Calculated properties

In the lab, Sr2Ge (Pnma) shows a volume of 33.67 Å³/atom (diffraction). When Sr$_2$Ge (strontium germanide) (Fm$\bar{3}$m) is calculated with r²SCAN, the cell volume per atom is 37.2 Å³ per atom.

We ran r2SCAN, of the electrons alone, at long wavelengths on C5A3 (Al$_6$Ca$_5$O$_{14}$) and found that its n is 1.708 and its optical birefringence is 0.006.

When Zr$_3$TaN$_2$ (zirconium tantalum nitride) (Cmcm) is calculated with r²SCAN, the second-largest principal plasma energy ħω_p as a fraction of the largest is 0.62, the solar absorptivity of a planar surface is 47 %, the light transmittance τ$_v$ of a layer of thickness 10 nm under daylight illumination is 27 %, the plasmonic quality factor −ε$_1$/ε$_2$ at 633 nm is 0.00, the optical reflectivity at a wavelength of 633 nm is 44 % and the reflectance difference between polarizations at 633 nm is 6 points.

When As$_3$CsO$_{12}$Sn$_2$ (R$\bar{3}$) (temperature: 900, bands: hse06, carriers: holes, doping: 19) is calculated with r2SCAN's bands fitted to HSE06's (with spin-orbit coupling), the E$_g$ of the adopted band structure in HSE06 with spin-orbit interaction is 4.44 eV.

When ZrTa2C (P4/nmm) is calculated with r²SCAN, the magnetic moment is 0.00 Bohr magnetons per atom.

When Ca$_4$InGe$_4$ (calcium indium germanide) (C2/c) is calculated with Meep, on r2SCAN, the wire-grid polarizer extinction ratio at 193 nm is 12.5 dB and the 193 nm transmittance as a wire-grid polarizer is 26 %.

We ran r2SCAN+rVV10 on Sr$_5$Bi$_2$O$_2$ (strontium bismuth oxide) (P4/mmm) and found that its shear elastic modulus is 28 GPa and its Young modulus is 70 GPa.

We ran phonons alone in r2SCAN, at 300 K on Zr$_3$O (zirconium oxide) (Cmmm) and found that its r2SCAN electron mean free path at 300 K, including any spin-orbit correction is 7.3 nm and its resistivity due to electron-phonon scattering at 300 K is 25.26 micro-ohm cm.

When Ba$_6$ZrO$_8$ (barium zirconium oxide) (Fm$\bar{3}$m) is calculated with r²SCAN, the max. principal κ$_L$ (300 K, BTE, r2SCAN) is 1.81 W/m-K.

When Li$_3$LaBi$_2$ intermetallic (P$\bar{3}$m1) is calculated with r2SCAN+rVV10, the formation energy per atom is -0.88 eV per atom.

We ran r2SCAN+U on SrCuCdF$_7$ (strontium copper cadmium fluoride) (P2$_1$/c) and found that its formation energy per atom is -2.66 eV per atom.

When O$_6$PdSrTe (P312) is calculated with a photodiode's simulation (drift-diffusion, with HSE06's gap and AMSET on r2SCAN's bands), the bandwidth-efficiency product (BEP) is 0.00 GHz and the quantum efficiency at a wavelength of 355 nm is 0.00 %.

We ran r²SCAN on a (105)-oriented surface of Fe$_4$Ni$_5$ intermetallic (I4/mmm) and found that its γ$_{surf}$ is 2.51 J/m².

We ran the Boltzmann equation for a metal (r2SCAN, scaled by Ziman's formula, with PBEsol's spin-orbit correction) on ζ-C$_3$Ta$_4$ (R$\bar{3}$m) and found that its ρ$_{ph}$(77 K) from Ziman's formula (r2SCAN, with any SOC correction) is 3.10 micro-ohm cm.

When O$_4$TeZn (Pbcn) (temperature: 300, mass of: Zn, mass: 24.3) is calculated with Boltzmann equation in r2SCAN, with Zn's mass set to 24.3, the share of κ$_{lat}$ due to interband phonon tunnelling at 300 K (r2SCAN, Boltzmann equation, mass substitution on one element) is 9.40 %, the four-phonon scattering fraction for heat-carrying modes at 300 K from the Boltzmann transport equation with r2SCAN and an altered atomic mass for one element is 5.1 %, the mean free path above which phonons carry half of the heat at 300 K (Boltzmann transport equation, r²SCAN, altered mass for one element) is 26.5 nm, the lattice thermal conductivity along the a axis at 300 K from the Boltzmann transport equation in r2SCAN with the atomic mass of one element changed is 4.49 W/m-K, the phonon thermal conductivity along the b axis at T = 300 K from r²SCAN Boltzmann transport calculations with the mass of one atomic species modified is 3.59 W/m-K and the κ$_{ph}$ ∥ c (300 K, phonon BTE, DFT-r2SCAN, modified mass for one element) is 5.53 W/m-K.

When GeMn2S4 (Pnma) is measured, the volume is 20.55 Å³/atom (diffraction). We ran r²SCAN on olivine GeMn$_2$S$_4$ and found that its cell volume per atom is 20.2 Å³ per atom.

When lithium aluminum selenide (I-42d, no. 122) is calculated with r2SCAN+rVV10, Reuss's bound at 300 K, the K$_R$ (300 K, r2SCAN+rVV10) is 40.2 GPa.

Measurements on Ag2V4O11 (C2/m) find a volume of 12.13 Å³/atom (diffraction). When epsilon-Ag2V4O11 (C2/m) is calculated with HSE, the cell volume per atom is 12.3 Å³ per atom.

We ran DD-r2SCANH with spin-orbit coupling on chalcopyrite As$_2$MgSn (I$\bar{4}$2d) and found that its calculated electronic band gap is 1.34 eV.

We ran r²SCAN on the (110) surface of chalcopyrite BeSnAs2 (I-42d) and found that its γ$_{surf}$ is 0.83 J/m².

When 4H polytype of I$_2$Pb is calculated with r2SCAN+rVV10, the κ$_{ph}$,a (300 K, r2SCAN BTE) is 0.87 W/m-K, the κ$_{lat}$,b (300 K, BTE, r2SCAN) is 0.87 W/m-K, the c-axis lattice thermal conductivity at 300 K from the Boltzmann transport equation with r2SCAN is 0.38 W/m-K, the κ-weighted median phonon MFP (r2SCAN, BTE, 300 K) is 11.3 nm, the lattice contribution to the thermal conductivity at 300 K (directional average, single isotope per element, r2SCAN + BTE) is 0.70 W/m-K and the 4-phonon to total scattering rate ratio for heat-carrying modes (phonon BTE, r2SCAN, 300 K) is 21.1 %.

When CdAl$_4$O$_7$ (cadmium aluminum oxide) (C2/c) is calculated with r²SCAN, the ion-clamped dielectric constant (r²SCAN) is 2.86.

We ran evGW0 from r2SCAN on MgGa2GeN4 (Pmn21) and found that its evGW0 direct band gap is 4.16 eV.

When Ba$_3$Sn$_2$ intermetallic (P4/mbm) is calculated with HSE, the calculated electronic band gap is 0.00 eV.

When CrCuO$_6$Sb (P4$_2$nm) is calculated with r2SCAN+U, the cell volume per atom is 10.2 Å³ per atom.

We ran G₀W₀@r2SCAN, with spin-orbit coupling where it matters, at 300 K on ordered Cd$_{0.8}$Zn$_{0.2}$Te (R3m) and found that its hole DOS effective mass (G0W0) is 0.51 m₀.

We ran r2SCAN+U on PtTiO3 (P-1) and found that its magnetic moment is 0.00 Bohr magnetons per atom.

When a (0001)-oriented surface of Fe$_3$Pt intermetallic (P6$_3$/mmc) is calculated with r²SCAN, the work function φ is 5.00 eV.

We ran strained cells' levels (r2SCAN, without spin-orbit coupling) on As$_2$OSe$_2$ (P$\bar{1}$) and found that its deformation potential constant E$_1$ for electrons is 2.0 eV.

We ran r²SCAN on Zr$_2$Ir intermetallic (I4/mcm) and found that its formation energy per atom is -0.73 eV per atom.

We ran a model fitted to full electron-phonon transport (PBEsol, on bands fitted to HSE06's) on Be$_2$GeP$_4$Si (I$\bar{4}$) and found that its optimized power factor S²σ for electron doping (directional mean, model calibrated on full matrix elements) is 18 μW/(cm K²).

When NaAc$_3$Se$_4$ (sodium actinium selenide) (Pm$\bar{3}$m) is calculated with r2SCAN+rVV10, the magnetic moment is 0.00 Bohr magnetons per atom.